First-principles data

## Sc2AlHg [Fm-3m], on the lattice of Sc2AlIn
r2SCAN results
calculated band gap: 0.00 eV

## MoFr$_2$OBr$_5$ [I4mm]
HISS results
calculated band gap: 3.26 eV

## ordered Cs$_{0.5}$Li$_{0.5}$I [P4/nmm], +3% uniaxial strain along [001], other dimensions held
r2SCAN results
calculated band gap: 4.09 eV

## Lu$_2$BaAs$_2$ [I4/mmm]
HSE06 results
calculated band gap: 0.00 eV

## GaVO4 [I-4]
RS-DDH results
calculated band gap: 6.96 eV

## CdCaK$_2$Sb$_2$ [P$\bar{4}$m2]
r2SCAN+rVV10+SOC results
calculated band gap: 0.98 eV

## Cd4S3Te [Cm]
PBEsol+SOC results
calculated band gap: 0.21 eV

## AlZnPdRh [P4mm], at 6 GPa
HSE06 results
calculated band gap: 0.00 eV

## AlGaScN$_3$ [I4mm], at 7.5 GPa
LDA results
calculated band gap: 0.58 eV

## hexagonal ZnTe [P6$_3$mc], +3.38% shear strain between [0001] and [1-100]
evGW0@r2SCAN results
calculated band gap: 2.55 eV
expt.: ZnTe (P63mc): band gap 2.3 eV (nanostructure, micro-photoluminescence of single nanowires at room temperature)

## Ti$_2$N [R$\bar{3}$m], on the lattice of Hf2N
OFR2 results
calculated band gap: 0.00 eV

## CeK$_2$CsCl$_6$ [R3]
PBE0 results
calculated band gap: 5.71 eV

## monoclinic WO$_3$ [P2$_1$/c], +3% uniaxial strain along [010], other dimensions held
HSE06 results
calculated band gap: 2.96 eV
expt.: unstrained WO3 (P21/c): band gap 2.6 eV

## wurtzite InAs [P63mc], +1.6% uniaxial strain along [0001], other dimensions held
HSE06 results
calculated band gap: 0.30 eV
expt.: InAs (wurtzite, P63mc): band gap 0.48 eV (nanostructure, 10 K, polarized photocurrent spectroscopy)

## Sc$_3$Se$_2$S$_2$ [C2/m], +1% biaxial strain in the (001) plane
HSE06 results
calculated band gap: 0.00 eV

## CoSb$_3$ skutterudite, at 1.5 GPa
AM05 results
calculated band gap: 0.31 eV
expt.: CoSb3 (skutterudite, Im-3) at ambient pressure: band gap 0.23 eV